{"formula": "TaNbS4", "sg": "P-3m1", "xc": "PBE+D3(BJ)", "unit-cell parameter a [Å]": 3.324, "c-axis length [Å]": 23.01, "mass per unit volume [g cm⁻³]": 6.063, "mean nearest-neighbour distance [Å]": 2.467, "min. Nb–1NN distance [Å]": 2.467, "longest Nb bond length in the first coordination shell [Å]": 2.468}
{"formula": "gamma-silicon nitride", "sg": "Fd-3m", "xc": "PBEsol+D3", "calculated band-gap energy [eV]": 3.15, "experimental value": "band gap = 5.05 eV (γ, spinel, direct)"}
{"formula": "hafnium tungsten tantalum silicide (HfWTa2Si4)", "sg": "Pm", "xc": "PET-OMat-S (machine-learned potential)", "remark": "without LO-TO splitting", "top zone-centre optical mode [cm-1]": 426}
{"formula": "HfZr3O8", "sg": "P-4m2", "case": "-2.4% biaxial strain in the (001) plane", "xc": "HSE06", "calculated minimum direct band gap [eV]": 6.021}
{"formula": "Ru2Ga intermetallic", "sg": "Cmmm", "xc": "PBEsol", "DOS within ~0.4 eV of EF [states/eV per atom]": 1.002}
{"formula": "Sr2Hg4CdIn", "sg": "R-3m", "xc": "PBEsol", "V/N [A^3/atom]": 25.3}
{"formula": "ScSi2TaO8", "sg": "I-4m2", "case": "-2% uniaxial strain along [001]", "xc": "MACE-MPA-0+D3(BJ) (machine-learned potential)", "V/N [A^3/atom]": 10.5}
{"formula": "tantalum vanadium carbide (Ta2VC3)", "sg": "P-6", "xc": "r2SCAN+rVV10", "DOS within ~0.2 eV of EF [states/eV per atom]": 0.421}
{"formula": "scandium indium gallium oxide (Sc2InGaO6)", "sg": "R3", "case": "-2% uniaxial strain along [0001]", "xc": "revPBE", "reciprocal of the direction-averaged inverse hole effective mass [m_e]": 1.496}
{"formula": "hafnium tantalum niobium carbide (HfTaNbC3)", "sg": "P-3m1", "case": "P-3m1 order with 33% unlike pairs", "xc": "LAK", "remark": "doubtful: it includes the strain energy of another functional's geometry", "relative energy E_rel (reference: P3m1 ordering) [meV per atom]": 5.766}
{"formula": "cadmium mercury zinc selenide (Cd5HgZn2Se8)", "sg": "P3m1", "case": "+1% uniaxial strain along [0001]", "xc": "SevenNet-l3i5+D3(BJ) (machine-learned potential)", "V/N [A^3/atom]": 27.4}
{"formula": "Al2PSb", "sg": "P-4m2", "case": "-1.2% uniaxial strain along [100]", "xc": "PBE", "softest optical mode frequency at q = 0 (negative if unstable) [cm-1]": 97.26}
{"formula": "HfZrTiN3", "sg": "P3m1", "xc": "PBEsol", "DOS within ~0.2 eV of EF [states/eV per atom]": 0.340}
{"formula": "PdPt2Ni9", "sg": "P4/mmm", "xc": "EAM (force field)", "V/N [A^3/atom]": 11.6}
{"formula": "klockmannite copper(II) selenide", "sg": "P63/mmc", "case": "-0.8% biaxial strain in the (0001) plane", "xc": "PBEsol", "V/N [A^3/atom]": 19.2, "experimental value": "unstrained CuSe (P63/mmc): volume = 19.31 Å³/atom (diffraction)"}
{"formula": "rocksalt magnesium oxide", "xc": "HSE06", "calculated band-gap energy [eV]": 6.20, "experimental value": "band gap = 7.83 eV"}
{"formula": "ScYAl2O6", "sg": "R32", "case": "at 6 GPa", "xc": "HSEsol", "calculated band-gap energy [eV]": 5.89}
{"formula": "barium indium oxide (Ba3In2O6)", "sg": "I4/mmm", "case": "+1.2% uniaxial strain along [001]", "xc": "PBE", "V/N [A^3/atom]": 18.2, "experimental value": "unstrained Ba3In2O6 (I4/mmm): volume = 17.33 Å³/atom (diffraction)"}
{"formula": "Mo2S3Se", "sg": "P21/m", "case": "-2.4% biaxial strain in the (001) plane", "xc": "r2SCAN+D3(BJ)", "longest Se bond length in the first coordination shell [Å]": 2.507, "(001) out-of-plane strain [%]": 1.022}
{"formula": "F2MoO4Zr", "sg": "Pmmm", "xc": "RPBE", "formation enthalpy [eV atom⁻¹]": -2.52}
{"formula": "CeOS", "sg": "F-43m", "xc": "PBEsol", "reciprocal of the direction-averaged inverse hole effective mass [m_e]": 1.178}
{"formula": "Cu4OS", "sg": "P-43m", "case": "+2% uniaxial strain along [111]", "xc": "PET-OMAD-S+D3(BJ) (machine-learned potential)", "strain energy [meV per atom]": -1.122, "σ_uniaxial (tensile > 0) [GPa]": -1.278}
{"formula": "MnFeNi2 intermetallic", "sg": "Pmmm", "case": "-0.75% biaxial strain in the (010) plane", "xc": "PBEsol", "net magnetization [μ_B/atom]": 0.00}
{"formula": "molybdenum tungsten sulfide (Mo3WS8)", "sg": "Imm2", "xc": "LDA", "formation enthalpy [eV atom⁻¹]": -1.17}